Simulation summary

Calculations on B2 PdBe in Pm-3m with PBE yield a volume of 11.3 Å³/atom. In the lab, it shows a volume of 11.13 Å³/atom (diffraction).
With PBE, we obtain for ordered Ba0.5Ca1.5Sb in #129 a volume of 35.0 Å³/atom.
Calculations on Rh4GeSb2P in #6 with r2SCAN yield a volume of 16.8 Å³/atom.
Calculations on CaPF6Cl in #2 with r2SCAN yield a volume of 14.9 Å³/atom.
Calculations on ScOF in #70 with r2SCAN yield a volume of 11.6 Å³/atom. Experiment gives ScOF (P21/c) a volume of 11.46 Å³/atom (diffraction).
Calculations on Mg2PtSi in P63/mmc with r2SCAN yield a volume of 16.9 Å³/atom. As measured, Mg2PtSi (P63/mmc) has a volume of 16.73 Å³/atom (diffraction).
With r2SCAN, we obtain for Mo6CaS8 in #148 a volume of 18.7 Å³/atom.
With PBEsol, we obtain for SnZnLa in #194 a volume of 25.3 Å³/atom.
With r2SCAN, we obtain for Y2LiRbO4 in #10 a volume of 15.1 Å³/atom.
With PBEsol, we obtain for tetragonal double perovskite TaYBa2O6 a volume of 14.8 Å³/atom.
With r2SCAN, we obtain for K2SiS3 in #12 a volume of 27.3 Å³/atom.
With vdW-DF3-opt2, we obtain for PbGeO3 in #148 a volume of 15.4 Å³/atom. Experiment gives PbGeO3 (P2/c) a volume of 15.95 Å³/atom (diffraction).
Calculations on Sc2O2S in P-3m1 with r2SCAN yield a volume of 13.5 Å³/atom. As measured, Sc2O2S (P63/mmc) has a volume of 13.43 Å³/atom (diffraction).
Calculations on AlCdBSe4 in #82 with r²SCAN+rVV10 yield a volume of 22.2 Å³/atom.
Calculations on Al4GaGe3Te4 in #31 with r²SCAN+rVV10 yield a volume of 27.9 Å³/atom.
Calculations on ZnCdK2P2 in #187 with r2SCAN yield a volume of 26.2 Å³/atom.